- orthorhombic HfZr2TiN4 [Pmm2], +3% isotropic strain within the (001) plane: DFT (PBEsol) V/N 11.6 Å³ per atom
- trigonal GeSi5 [P3m1]: DFT (r2SCAN) V/N 20.5 Å³ per atom
- orthorhombic Te [Pmma]: vdW-DF-cx (remark: doubtful) V/N 31.7 Å³ per atom; vs measured: Te (P3221): volume = 33.77 Å³/atom (diffraction)
- tetragonal HfSnTe4 [I-4]: MACE-MPA-0 (machine-learned potential) V/N 39.6 Å³ per atom
- ScHfCu2 [P4/mmm], +1% uniaxial strain along [100]: MACE-MPA-0 (machine-learned potential) V/N 17.2 Å³ per atom
- monoclinic Al6PAs3Sb2 [Cm]: DFT (PBE) V/N 25.1 Å³ per atom
- rock-salt CsBr [Fm-3m]: WC V/N 47.0 Å³ per atom
- monoclinic FeCo4 [C2/m], +3% [100] uniaxial strain: MEAM (force field) V/N 11.4 Å³ per atom
- orthorhombic HfWO5 [Pmn21], -1% [100] uniaxial strain: DFT (PBEsol) V/N 14.1 Å³ per atom
- tetragonal TaNbCo6 [P4/mmm], +0.8% isotropic strain within the (001) plane: DFT (PBEsol) V/N 11.7 Å³ per atom
- tetragonal Cu2ZnSnS4 [I-4], +1% isotropic strain within the (001) plane: PBE+D3(BJ) V/N 19.9 Å³ per atom; vs measured: unstrained Cu2ZnSnS4 (I-4): volume = 20.02 Å³/atom (293 K, diffraction)
- monoclinic SnGe3Si2N8 [Pm], +1.5% [100] uniaxial strain: DFT (PBE) V/N 12.7 Å³ per atom
- trigonal WVS2Se2 [P3m1]: PBE+D3(BJ) V/N 18.2 Å³ per atom
- trigonal Hf2ZrWN4 [P3m1], at 5 GPa: DFT (PBEsol) V/N 11.2 Å³ per atom
- β-FeB [Pnma], +2% isotropic strain within the (001) plane: MACE-MPA-0 (machine-learned potential) V/N 8.0 Å³ per atom; vs measured: unstrained FeB (Pnma): volume = 8.23 Å³/atom (300 K, diffraction)
- trigonal Ge2V2Te5 [P-3m1], -1.5% isotropic strain within the (0001) plane: rVV10 V/N 26.7 Å³ per atom
- NaCl: PBE+D3 V/N 22.5 Å³ per atom; vs measured: volume = 22.42 Å³/atom (295 K, diffraction)
- orthorhombic Ge2CSe6 [C222]: PBEsol+D3 V/N 30.1 Å³ per atom
- tetragonal Lu2Ni2In [P4/mbm]: DFT (PBE) V/N 19.1 Å³ per atom
- AuRuC2O6 [R-3]: MACE-MPA-0 (machine-learned potential) (remark: doubtful: it relaxed to a cell whose proportions differ from the given one's by over 8%) V/N 11.8 Å³ per atom
- zeta′-Ag2Ga, at 6 GPa: DFT (PBEsol) V/N 15.5 Å³ per atom
- orthorhombic InGaSTe [Fmmm]: DFT (PBEsol) V/N 25.4 Å³ per atom
- tetragonal NaTaO3 [P4/mbm], at 8 GPa: PET-MAD-S 1.6+D3(BJ) (machine-learned potential) V/N 11.2 Å³ per atom; vs measured: NaTaO3 (Pnma) at ambient pressure: volume = 12.54 Å³/atom (diffraction)
- orthorhombic InGaTe2 [I222]: MACE-MPA-0 (machine-learned potential) V/N 31.3 Å³ per atom